- HfBi<sub>2</sub>NiO<sub>6</sub> (R3): MACE-MPA-0 (machine-learned potential) volume per atom 13.6 Å³ per atom
- NbTaC (P2/m), +0.5% biaxial strain in the (001) plane: PET-OMat-S (machine-learned potential) volume per atom 14.2 Å³ per atom
- Mg2Pb3S4Se (Imm2), +1% biaxial strain in the (001) plane: PET-MAD-S 1.6 (machine-learned potential) volume per atom 24.3 Å³ per atom
- AlGaInAs<sub>3</sub> (Pmm2), -0.75% uniaxial strain along [001]: PET-MAD-S 1.6+D3(BJ) (machine-learned potential) volume per atom 24.2 Å³ per atom
- RuZrC (P-62m), -2.4% biaxial strain in the (11-20) plane: PBE volume per atom 12.4 Å³ per atom
- GaY2BN4 (Pm): PBEsol volume per atom 11.7 Å³ per atom
- Li2NiZrO4 (C2/m), -0.8% uniaxial strain along [010]: PBE volume per atom 10.0 Å³ per atom
- KBMo₂O₈ (#164), under 1.5 GPa pressure: PBEsol volume per atom 13.5 Å³ per atom
- sulvanite-type copper niobium selenide: PBEsol volume per atom 21.9 Å³ per atom
- Na<sub>4</sub>GeO<sub>3</sub> (Cc): LDA volume per atom 14.3 Å³ per atom
- AuNi<sub>2</sub>Sb (Fm-3m): MACE-MPA-0 (machine-learned potential) volume per atom 15.1 Å³ per atom
- NbTaCN (P3m1), at 7.5 GPa: PW91 volume per atom 10.8 Å³ per atom
- rhombohedral potassium niobate, at 6 GPa: SevenNet-0 (machine-learned potential) volume per atom 13.0 Å³ per atom [measured: KNbO3 (P4mm) at ambient pressure: volume = 12.98 Å³/atom (diffraction)]
- Sc2OSeTe (Cm): PBEsol (remark: doubtful: the cells may differ in a second way, such as a distortion that only some of them made, so their differences needn't come from the stated change) volume per atom 19.8 Å³ per atom
- TiPbN<sub>2</sub> (R-3m), at 6 GPa: PBE volume per atom 12.8 Å³ per atom
- AlInYN<sub>3</sub> (Imm2), at 8 GPa: r2SCAN volume per atom 11.5 Å³ per atom
- BiCuCl<sub>4</sub> (C2/m): PBE+D3(BJ) volume per atom 25.3 Å³ per atom
- Ba2InReO6 (Fm-3m): PBE volume per atom 14.4 Å³ per atom
- B<sub>2</sub>NAs (P-4m2): PBE volume per atom 9.7 Å³ per atom
- NiPt<sub>2</sub>Co (Cmmm), -1% biaxial strain in the (010) plane: PBE volume per atom 13.4 Å³ per atom
- Sn (Imma): WC volume per atom 26.8 Å³ per atom [measured: Sn (I41/amd): volume = 27.05 Å³/atom (diffraction)]
- Mn2PdZn (P4/mmm): PBE (remark: not the ground state) volume per atom 14.7 Å³ per atom
- CdPb3S2Te2 (Cmm2): SevenNet-0 (machine-learned potential) volume per atom 30.5 Å³ per atom
- L21 Co<sub>2</sub>ZnGe: PBE volume per atom 11.9 Å³ per atom
- TaBiBa<sub>2</sub>O<sub>6</sub> (P4/mmm): SevenNet-0 (machine-learned potential) volume per atom 16.3 Å³ per atom
- w-aluminum nitride: MEAM (force field) volume per atom 10.4 Å³ per atom [measured: volume = 10.43 Å³/atom (diffraction)]
- TaN (P63/mmc): PBEsol volume per atom 10.6 Å³ per atom [measured: volume = 9.89 Å³/atom (diffraction)]
- Rb₂TaNbO₆ (rubidium tantalum niobium oxide) (Pmm2, orthorhombic), under 10 GPa pressure: r2SCAN volume per atom 12.6 Å³ per atom
- Ga<sub>2</sub>Zn<sub>2</sub>Au (Ccc2): PBE volume per atom 18.2 Å³ per atom
- B2 rubidium chloride, -2.4% biaxial strain in the (110) plane: rSCAN volume per atom 29.1 Å³ per atom [measured: unstrained RbCl (Fm-3m): volume = 35.60 Å³/atom (diffraction)]
- AgCa<sub>2</sub>Ge (Amm2): PBEsol volume per atom 24.8 Å³ per atom
- ordered TiS<sub>1.5</sub>Se<sub>0.5</sub> (P3m1): PBE+D3(BJ) volume per atom 19.1 Å³ per atom